Simulation summary

YbIn2O4 [C2/m], +4.5% shear strain between [0001] and [1-100]; RS-DDH (remark: 4f levels left out); computed lowest direct bandgap 2.183 eV
YAl3N4 [R3m]; LAK; computed lowest direct bandgap 3.370 eV
InSeCl (indium selenochloride) [P3m1]; HSEsol; computed lowest direct bandgap 2.501 eV
ilmenite-type cadmium metastannate, +2% uniaxial strain along [11-20]; HLE16; computed lowest direct bandgap 2.368 eV [measured: unstrained CdSnO3 (ilmenite, R-3): band gap = 3.07 eV]
SrTaBiO6 [P312]; DD-r2SCANH; computed lowest direct bandgap 3.981 eV
BaCdGeS4 [P2_1/m]; HSE06; computed lowest direct bandgap 3.097 eV; median ħω of optical transitions 7.080 eV [measured: BaCdGeS4 (orthorhombic, Fdd2): band gap = 2.58 eV]
NiZnC4N4 [P4_2/mcm], at 9 GPa; HSE06; computed lowest direct bandgap 4.654 eV
GeSnSeTe [P6_3mc]; LC-ωPBE; computed lowest direct bandgap 5.042 eV
CsBrCl2 (cesium bromodichloride) [P6_3/mmc], +3% biaxial strain in the (0001) plane; PBE0; computed lowest direct bandgap 4.736 eV
CsClF2 [R-3m]; DD-r2SCANH; computed lowest direct bandgap 9.065 eV
C7H6N4Te3 [P-1]; GW (G₀W₀@PBEsol); computed lowest direct bandgap 2.459 eV
C6H10S2 [P2_1/c]; HISS; computed lowest direct bandgap 5.318 eV; hole effective mass mh* harmonically averaged over directions 1.458 mₑ
SnBi2ZrO6 [R3], +3% shear strain between [0001] and [1-100]; HSE06; computed lowest direct bandgap 3.031 eV; strain energy per atom -0.523 meV atom⁻¹; σ_shear -0.099 GPa
C18H16S2 [P2_1/c]; HSE06+D3(BJ); computed lowest direct bandgap 3.551 eV
K2O8IBr [I-4m2]; HSE06; computed lowest direct bandgap 4.616 eV
Cs4Li3AgTi2Te8 [C2], -1% biaxial strain in the (001) plane; HSE06; computed lowest direct bandgap 2.280 eV
Sn3Ge2SiN8 [R3m], +1% uniaxial strain along [1-100]; PBEsol; computed lowest direct bandgap 0.605 eV
C9H7N5 [P-1], at 1.5 GPa; DD-r2SCANH; computed lowest direct bandgap 6.101 eV
zinc blende aluminium nitride; evGW0@r2SCAN; computed lowest direct bandgap 6.446 eV [measured: AlN (F-43m): smallest direct gap = 5.93 eV (film, spectroscopic ellipsometry)]
In3GaP3Sb [Cm], +1.5% uniaxial strain along [010]; HSE06; computed lowest direct bandgap 0.365 eV
thortveitite (Sc2Si2O7) [C2/m], at 10 GPa; LDA; computed lowest direct bandgap 4.706 eV
Ta2SnO6 [C2/m]; TM; computed lowest direct bandgap 2.705 eV
LaAgSbF [P4/nmm]; HSE06; computed lowest direct bandgap 0.268 eV
P2-type sodium cobalt oxide; HSE06; computed lowest direct bandgap 4.153 eV
MgSc2Se4 [I-4]; HSE06; computed lowest direct bandgap 3.372 eV; polycrystalline shear modulus in the Voigt-Reuss-Hill approximation 9.22 GPa; VRH Young's modulus 24.47 GPa; C11 28.65 GPa; C12 20.39 GPa; C13 20.15 GPa [measured: MgSc2Se4 (Fd-3m): band gap = 2.3 eV (powder, optical absorption)]
SrGe2I6 [C2/m], -1% biaxial strain in the (001) plane; r2SCAN+rVV10; computed lowest direct bandgap 2.648 eV
Ag2HfTeO6 [Fm-3m]; QSGW; computed lowest direct bandgap 4.535 eV
BaSr3SeTe3 [Amm2]; TPSSh; computed lowest direct bandgap 2.335 eV
AgZnNbO4 [I-4]; r2SCAN50; computed lowest direct bandgap 7.753 eV
Be2BO3H [R-3c]; HSEsol; computed lowest direct bandgap 7.573 eV
BiO2 (dibismuth tetroxide) [C2/c], +3% biaxial strain in the (100) plane, other dimensions held; PBEsol; computed lowest direct bandgap 1.082 eV [measured: unstrained BiO2 (C2/c): optical gap = 2.0 eV (at an unstated temperature)]
GaBP2 [P-4m2]; HSE06; computed lowest direct bandgap 1.526 eV